Calculated properties

compound; symmetry; system; method; remark; result; expt.
MoS3TeW; -; two-dimensional (2D) nanosheet, isotropic in-plane strain of +1.6%; GLLB-SC; -; hole conductivity effective mass (directional harmonic mean) 1.992 m_0; -
rubidium lithium molybdate (RbLiMoO4); P31c, #159; biaxially strained by +0.5% in the (0001) plane; DFT (PBEsol); -; "E(ε) − E(0) -0.007 meV per atom; average in-plane stress (tensile positive) 0.224 GPa"; -
CaIrO3-type magnesium metagermanate; -; biaxially strained by -2% in the (100) plane; GLLB-SC; -; calculated Eg (direct) 5.543 eV; unstrained MgGeO3 (Pbca): optical gap = 5.68 eV (polycrystal, 295 K, diffuse reflectance)
lead iron tantalate (Pb2FeTaO6); Pmm2, #25; uniaxially strained by -1% along [001]; r2SCAN meta-GGA; not the ground state; largest Pb–ligand distance in the first coordination shell 3.183 angstrom; -
Sc4C3; I-43d; -0.8% biaxial strain in the (110) plane; DFT (PBEsol); -; "E(ε) − E(0) 1.351 meV per atom; average in-plane stress (tensile positive) -2.049 GPa"; -
calcium zirconate (CaZrO3); Amm2, #38; -; TASK; doubtful; hole conductivity effective mass (directional harmonic mean) 1.543 m_0; -
PdTa3; Cmmm, #65; -; DFT-LDA; doubtful: it includes the strain energy of another functional's geometry; heat of formation -0.16 eV per atom; -
AlN4ScY2; C2/m, #12; -; DFT (PBEsol); without LO-TO splitting; ω_max(Γ) 613 cm^-1; -
indium selenide chloride (InSeCl); P3m1, #156; -; optB88-vdW; -; electron band mass 0.22 m_0; -
cadmium cyanamide (CdCN2); R-3m, #166; -; HSE06 hybrid DFT; -; "lattice parameter a 3.578 angstrom; c-axis length 14.53 angstrom; theoretical density 4.715 g/cm³; mean distance to the closest neighbouring atom 1.516 angstrom; shortest bond length from N to its first coordination sphere 1.226 angstrom; largest N–ligand distance in the first coordination shell 1.226 angstrom"; a = 3.532, c = 14.555 Å (diffraction)
Eu3HgSTe3; R3m; +1% biaxial strain in the (11-20) plane; r2SCAN meta-GGA; -; cell volume per atom 31.6 Å³/atom; -
Ca2Se3; P-1, #2; -; DFT (PBEsol); -; cell volume per atom 25.6 Å³/atom; -
Co3Lu2NiSi4; Ibam, #72; Ibam atomic arrangement with 50% mixed pairs; r2SCAN meta-GGA; -; heat of formation -0.77 eV per atom; -
C2N4O4S3; C2/c, #15; -; DFT-LDA; -; calculated band-gap energy 1.66 eV; -
TiPtS3Se; Pm; -; DFT (PBEsol); doubtful; electron band mass 0.61 m_0; -
CCr2N3Zr2; Imm2, #44; -; r2SCAN-L; -; "average DOS within approximately ±0.2 eV of the Fermi level 0.431 states/eV per atom; spin polarization around the Fermi energy 10.12 %; maximum local spin moment 0.912 μB"; -